- triclinic Be4Hg14GdLiSe20 (space group P1): r2SCAN+rVV10 density 7.34 g/cm³, energy above competing phases 64 meV/atom, cohesive energy 2.63 eV/atom
- orthorhombic InBiBa2S5 (space group Pnma), magnesium dopant on an indium site (Mg_In): r2SCAN+rVV10, against HSE06's band edges defect's donor level, below the conduction-band bottom 2.22 eV, Mg's acceptor level above the valence-band top 0.70 eV, defect's deepest level, from the nearer band edge 0.70 eV
- rhombohedral MgRb3CsBr6 (space group R-3c): HSE calculated least direct gap 5.18 eV
- triclinic TaHfMg3La3O12 (space group P1): HSE calculated band gap 5.75 eV
- NiBe (space group Pm-3m), (110) surface: r²SCAN surface energy 2.54 J/m2
- triclinic Ti3AlO8 (space group P-1): r2SCAN+U formation energy -3.07 eV/atom
- orthorhombic Cd2AgTlS4 (space group Pmn21): r2SCAN+rVV10 magnetic moment 0.00 μB/atom
- tetragonal AlBe7Cu16LaGe7Se32 (space group P-42m): HSE magnetic moment 0.00 μB/atom
- tetragonal VTaC2 (space group I41/amd): r²SCAN volume 10.2 Å³/atom
- VMo2Si (space group P42/mmc): vdW-DF-cx formation energy -0.43 eV/atom
- (11-20)-oriented trigonal WV2 surface (space group P-3m1): r²SCAN work function 4.62 eV
- cubic Zr3HfN4 (space group Pm-3m): r²SCAN shear modulus 161 GPa, Young's modulus 403 GPa
- (0001)-oriented hexagonal Ta7AgS14 surface (space group P63/m), slab: large: r²SCAN adsorption energy of F by r2SCAN 0.88 eV
- monoclinic W2O5 (tungsten(V) oxide) (space group C2/c): r²SCAN formation energy -2.18 eV/atom [experiment: W2O5 (phase not stated): formation enthalpy -337.9 kcal/mol (298 K)]
- trigonal W4Mg3Se4S4Cl6 (space group P-3): G₀W₀@r2SCAN (with r2SCAN's spin-orbit coupling added) calculated least direct gap by G0W0 with spin-orbit coupling 1.86 eV, calculated excess of the least direct gap over the band gap by G0W0 with spin-orbit coupling 0.13 eV
- Ca3Cd2As2Se2 (space group Pnnm): DD-RSH-CAM with spin-orbit coupling calculated excess of the least direct gap over the band gap by DD-RSH-CAM 0.03 eV
- triclinic BeMgLaPN4 (space group P1), site: La2: an estimate of Ce³⁺'s light (PBEsol ΔSCF and a learned potential's force constants, scaled to measurement) estimated energy of Ce³⁺'s 5d-4f emission 1.83 eV
- (171)-oriented orthorhombic Ga2ZrGe surface (space group Cmcm): r²SCAN surface energy 1.26 J/m2
- triclinic Sn2ClF5 (space group P1): optB86b-vdW volume 17.4 Å³/atom
- ZrTiTc (space group P3m1), (01-11) surface: GGA-PBEsol surface energy 2.04 J/m2
- Lu2MgS4 (space group Fd-3m): HSE calculated least direct gap 2.88 eV
- tetragonal CuAlO2 (copper(I) aluminate) (space group I-4m2): r²SCAN density 4.08 g/cm³, energy above competing phases 157 meV/atom, cohesive energy 5.42 eV/atom [experiment: CuAlO2 (rhombohedral, R-3m): density 5.104 g/cm³ (X-ray)]
- rhombohedral CrFeO3 (space group R3c): r2SCAN+U formation energy -2.03 eV/atom
- (100)-oriented orthorhombic VTaO5 surface (space group Pnma): the study of adsorption in HSE06 (starting from r2SCAN's structures) adsorption energy of H by HSE06 -0.48 eV